Compound	Space group	System	Method	Remark	Result	experiment
zincblende AlP	-	under biaxial strain of +2% in the (001) plane	DFT (PBEsol)	-	atomic volume 20.8 A^3/atom	-
Ti2N	P-3m1	on the lattice of Ti2O	DFT-LDA	-	density of states within about 0.2 eV of the Fermi energy 1.046 states/eV per atom; mean Fermi velocity ⟨v_F⟩ 2.183 10⁵ m/s	-
SnSSe	C2/m, no. 12	uniaxial [010] strain of -2%	PBEsol0	-	calculated E_gap 1.85 eV	SnSSe (alloy, P-3m1): band gap 1.59 eV (nanostructure, diffuse reflectance)
ZnLiPSe4	I-4, no. 82	-	mBJ	-	hole effective mass m_h* harmonically averaged over directions 0.892 m_0	-
rubidium cadmium chloride RbCdCl3	P6_3mc, no. 186	lattice parameters set to RbCdBr3 values	DFT (r2SCAN)	doubtful: the cells may differ in a second way, such as a distortion that only some of them made, so their differences needn't come from the stated change	mean NN distance 2.819 angstrom	-
MnAuC2O6	R-3, no. 148	-	DFT-LDA	-	density of states within about 0.2 eV of the Fermi energy 0.402 states/eV per atom; spin polarization near the Fermi level 99.98 %; largest on-site spin moment 3.641 Bohr magnetons	-
rock-salt YS	Fm-3m	-	optB88-vdW	-	elastic tensor component C44 23.13 GPa; Poisson's ratio (Voigt–Reuss–Hill average) 0.294; longitudinal sound speed in the polycrystalline material 5.755 km s⁻¹; transverse elastic wave velocity in the polycrystal 3.108 km s⁻¹; θ_D from elastic constants 373.3 K	C44 30 GPa, Poisson's ratio 0.284 (NaCl type, polycrystal), longitudinal speed of sound 5.79 km/s (from the elastic constants, on a single crystal), transverse speed of sound 3181 m/s, or 3.181 km/s (NaCl type, polycrystal), Debye temperature 358 K (single crystal, calorimetric, low-temperature specific heat)
indium aluminum oxide InAlO3	R3c, no. 161	-	DFT-LDA	-	hole effective mass m_h* harmonically averaged over directions 2.709 m_0	-